Within GW (G0W0@r²SCAN), anticotunnite Li2O is found to have a theoretical least direct gap of 9.06 eV, a quasiparticle weight at valence top of 0.80 and a quasiparticle weight at conduction bottom of 0.85. Within hybrid DFT (HSE06), the barium samarium copper oxide Ba2SmCu3O6 in P4/mmm, No. 123 (remark: 4f levels left out) is found to have a theoretical least direct gap of 2.88 eV. Within hybrid DFT (HSE06), the holmium chromium oxide HoCrO3 in Pnma, No. 62 (remark: 4f levels left out) is found to have a theoretical least direct gap of 4.51 eV. Measurements on it find an optical gap of 3.29 eV (from a Tauc plot for direct transitions, at an unstated temperature, by diffuse reflectance, on a powder). Within hybrid DFT (HSE06), the praseodymium bismuth oxide Pr3BiO7 in Cmcm, No. 63 (remark: 4f levels left out) is found to have a theoretical least direct gap of 2.85 eV, a theoretical band gap with spin-orbit coupling of 2.62 eV and a theoretical least direct gap with spin-orbit coupling of 2.85 eV. Within hybrid DFT (HSE06), the rubidium technetium fluoride RbTc2F11 in Ibam, No. 72 is found to have a theoretical least direct gap of 2.33 eV. the thallium tin tantalum sulfide Tl3Sn2TaS6 in C2/m, No. 12 was studied in hybrid DFT (HSE06), where its theoretical least direct gap equals 0.98 eV, its theoretical band gap with spin-orbit coupling equals 0.74 eV and its theoretical least direct gap with spin-orbit coupling equals 0.86 eV. Within hybrid DFT (HSE06), C12H17NS2 in P2_1, No. 4 is found to have a theoretical least direct gap of 3.92 eV and a theoretical band gap with spin-orbit coupling of 3.92 eV. Within hybrid DFT (HSE06), K3Ca(CO3)(PO4) in P2_1/m, No. 11 is found to have a theoretical least direct gap of 6.18 eV and a theoretical band gap with spin-orbit coupling of 6.18 eV. Within hybrid DFT (HSE06), the rubidium lead cadmium selenide Rb2PbCd2Se4 in C2/m, No. 12 is found to have a theoretical least direct gap of 2.61 eV, a theoretical band gap with spin-orbit coupling of 1.98 eV and a theoretical least direct gap with spin-orbit coupling of 2.28 eV. Within hybrid DFT (HSE06), the rubidium platinum uranium sulfide RbPtUS3 in Cmcm, No. 63 is found to have a theoretical least direct gap of 0.59 eV. LiTlUSe3 in Cmcm was studied in hybrid DFT (HSE06), where its theoretical least direct gap equals 2.17 eV. Within hybrid DFT (HSE06), BaLaCuTeSe2 in Pnma, No. 62 is found to have a theoretical least direct gap of 1.50 eV, a theoretical band gap with spin-orbit coupling of 1.37 eV and a theoretical least direct gap with spin-orbit coupling of 1.37 eV. Ac4N2Te2S in C2/m was studied in hybrid DFT (HSE06), where its theoretical least direct gap equals 1.55 eV, its theoretical band gap with spin-orbit coupling equals 1.38 eV and its theoretical least direct gap with spin-orbit coupling equals 1.41 eV. Within hybrid DFT (HSE06), the sodium thallium molybdenum fluoride Na2TlMoF6 in P2_1/c, No. 14 is found to have a theoretical least direct gap of 3.30 eV. C8H24F6N7NiP in P-1, No. 2 was studied in hybrid DFT (HSE06), where its theoretical least direct gap equals 4.77 eV. C8H12N6NiO6 in P2_1/c, No. 14 was studied in hybrid DFT (HSE06), where its theoretical least direct gap equals 5.22 eV.